ZnAg3 (Cmmm, orthorhombic) / DFT (LDA) / density: 10.50 g/cm³ / mean distance to the nearest neighbour: 2.765 Å / mean distance from the Zn site to its 12 nearest neighbours: 2.792 Å
NbN (I4_1md, tetragonal) / DFT (PBEsol) / density: 8.333 g/cm³ / mean distance to the nearest neighbour: 2.205 Å / lattice constant a: 2.885 Å / lattice constant c: 10.24 Å / mean distance from the N site to its 6 nearest neighbours: 2.219 Å [observed: NbN (hexagonal): density 8.43 g/cm³]
La2GaAlO6 (P4/mbm) / DFT (PBEsol) / density: 6.968 g/cm³ / mean distance to the nearest neighbour: 2.027 Å / lattice constant a: 5.388 Å / lattice constant c: 7.726 Å
rock-salt LaAs (Fm-3m), -0.5% biaxial strain in the (110) plane / DFT (PBE) / density: 6.012 g/cm³ / mean distance to the nearest neighbour: 3.082 Å / shortest distance from La to its first shell of neighbours: 3.082 Å / longest distance from La to its first shell of neighbours: 3.095 Å / strain normal to the (110) plane: 0.352 %
Mg3HgSTe3 (P3m1, trigonal) / DFT (PBEsol) / density: 4.646 g/cm³ / mean distance to the nearest neighbour: 2.658 Å / lattice constant a: 4.453 Å / lattice constant c: 14.32 Å / mean distance from the Mg site to its 4 nearest neighbours: 2.698 Å
ZrTe5 (Cmcm, orthorhombic) / PBE+D3(BJ) / density: 6.265 g/cm³ / mean distance to the nearest neighbour: 2.893 Å / lattice constant a: 3.970 Å / lattice constant b: 14.32 Å / lattice constant c: 13.60 Å / mean distance from the Zr site to its 8 nearest neighbours: 2.959 Å [observed: density 6.079 g/cm³ (298 K, pycnometry), a = 3.96, b = 14.5, c = 13.78 Å (powder X-ray diffraction, on the paper's own axes)]
LaInScAlO6 (I-4, tetragonal) / DFT (PBEsol) / density: 6.148 g/cm³ / mean distance to the nearest neighbour: 1.999 Å / lattice constant a: 5.440 Å / lattice constant c: 7.697 Å / mean distance from the In site to its 8 nearest neighbours: 2.469 Å
Ca2In2O5 (Pmm2) / DFT (PBEsol) / density: 4.674 g/cm³ / mean distance to the nearest neighbour: 2.075 Å / lattice constant a: 3.621 Å / lattice constant b: 7.402 Å / lattice constant c: 5.168 Å / shortest distance from In to another atom: 2.000 Å
NbSiCSn (R3m, rhombohedral) / r2SCAN+rVV10 / density: 6.269 g/cm³ / mean distance to the nearest neighbour: 2.151 Å / lattice constant a: 3.151 Å / lattice constant c: 46.54 Å / mean distance from the Nb site to its first shell of neighbours: 2.702 Å
SiC (P-6m2, hexagonal) / DFT (PBEsol) / density: 3.717 g/cm³ / mean distance to the nearest neighbour: 2.081 Å / lattice constant a: 2.844 Å / lattice constant c: 2.557 Å / shortest distance from Si to another atom: 2.081 Å [observed: SiC (6H, P63mc): density 3.21 g/cm³ (calculated from cell, X-ray)]
CaSnO2 (Pmma, orthorhombic) / DFT (PBEsol) / density: 5.212 g/cm³ / mean distance to the nearest neighbour: 2.239 Å / lattice constant a: 4.731 Å / lattice constant b: 4.763 Å / lattice constant c: 5.395 Å / mean distance from the Sn site to its 5 nearest neighbours: 2.353 Å
cubic K2SnCl6 (Fm-3m, cubic), biaxially strained by +1.5% in the (001) plane / DFT (PBE) / density: 2.501 g/cm³ / mean distance to the nearest neighbour: 2.724 Å / shortest distance from Cl to its first shell of neighbours: 2.460 Å / longest distance from Cl to its first shell of neighbours: 2.473 Å / strain normal to the (001) plane: -1.543 % [observed: unstrained K2SnCl6 (cubic I1_1, Fm-3m): density 2.7 g/cm³]
YInO3 (R32) / DFT (PBE) / density: 5.936 g/cm³ / mean distance to the nearest neighbour: 2.200 Å / lattice constant a: 5.668 Å / lattice constant c: 15.18 Å / mean distance from the In site to its 6 nearest neighbours: 2.242 Å
TaC (P6_3/mmc, hexagonal), NiAs-type starting geometry / DFT (PBEsol) / density: 13.91 g/cm³ / mean distance to the nearest neighbour: 2.262 Å / lattice constant a: 3.104 Å / lattice constant c: 5.522 Å / shortest distance from Ta to another atom: 2.262 Å [observed: TaC (rock salt, Fm-3m): density 14800 kg/m³]
Ru2Cu3Al5 (P4/mmm, tetragonal) / DFT (PBE) / density: 6.499 g/cm³ / mean distance to the nearest neighbour: 2.568 Å / lattice constant a: 3.071 Å / lattice constant c: 14.29 Å / mean distance from the Ru site to its 14 nearest neighbours: 2.774 Å
CaSrTi2O6 (Pmm2, orthorhombic) / DFT (PBEsol) / density: 4.526 g/cm³ / mean distance to the nearest neighbour: 2.019 Å / lattice constant a: 3.857 Å / lattice constant b: 7.710 Å / lattice constant c: 3.941 Å / mean distance from the Sr site to its 4 nearest neighbours: 2.666 Å